Simulation summary

crystal & symmetry & lab value & theory & cell volume per atom [Å³/atom] \\
\hline
CsPbCl$_{2}$Br perovskite & P4/mmm & - & SevenNet-0 (machine-learned potential) & 40 \\
MgCdSSe & P3m1 & - & LDA & 25 \\
MgCdZr$_{2}$Ni$_{4}$In$_{2}$ & Amm2 & - & PBEsol & 17 \\
GeO$_{2}$ (germania) & P6$_{3}$22 & GeO2 (P42/mnm): volume 9.23 Å³/atom (diffraction) & MACE-MPA-0+D3(BJ) (machine-learned potential) & 18 \\
Bi$_{3}$SbSe$_{2}$STe$_{3}$ & Cm & - & PET-MAD-S 1.6+D3(BJ) (machine-learned potential) & 31 \\
heazlewoodite (trinickel disulfide) & - & volume 13.60 Å³/atom (diffraction) & PET-OMat-S (machine-learned potential) & 13 \\
KIn2Ga2 & I4/mmm & - & PET-OMAD-S (machine-learned potential) & 25 \\
TiNbSi$_{4}$ & Amm2 & - & r²SCAN & 15 \\
CuAuSn & I4/mmm & - & MACE-MPA-0 (machine-learned potential) & 19 \\
Mg2Zn2SiGeO8 & Cm & - & PBE & 11 \\
ordered SnSe$_{0.5}$S$_{1.5}$ & P$\bar{3}$m1 & - & MACE-MPA-0+D3(BJ) (machine-learned potential) & 23 \\
ordered GaTe$_{0.5}$Se$_{0.5}$ & P$\bar{3}$m1 & - & PET-OMat-S+D3(BJ) (machine-learned potential) & 27 \\
Li4GeO4 & Cmcm & volume 9.60 Å³/atom (diffraction) & LAK & 10 \\
ordered Sn$_{0.5}$Ge$_{0.5}$O$_{2}$ & I4$_{1}$md & - & PBEsol & 11 \\
Cs2CuNbSe4 & Fddd & volume 33.39 Å³/atom (293 K, diffraction) & SevenNet-l3i5+D3(BJ) (machine-learned potential) & 32 \\
Bi3SbSeS2Te3 & Cm & - & PBE+D3 & 31 \\
ordered Sn$_{0.5}$Ge$_{0.5}$ & P6$_{3}$mc & - & r²SCAN & 29 \\
Sr7Ca & Fm-3m & - & MACE-MPA-0 (machine-learned potential) & 53 \\
TiFeS2 & P-3m1 & - & SevenNet-l3i5 (machine-learned potential) & 14 \\
t-hafnia & - & HfO2 (P21/c): volume 11.53 Å³/atom (diffraction) & PBEsol & 11 \\
LiPt6Cd & P4/mmm & - & PET-OMat-S (machine-learned potential) & 16 \\
ordered InAs$_{0.4}$Sb$_{0.6}$ & R3m & - & PBEsol & 32 \\
BiSbSeTe$_{2}$ & R3m & - & PBE+D3(BJ) & 31 \\
OsRuP$_{4}$ & P2$_{1}$/c & - & PBEsol & 14 \\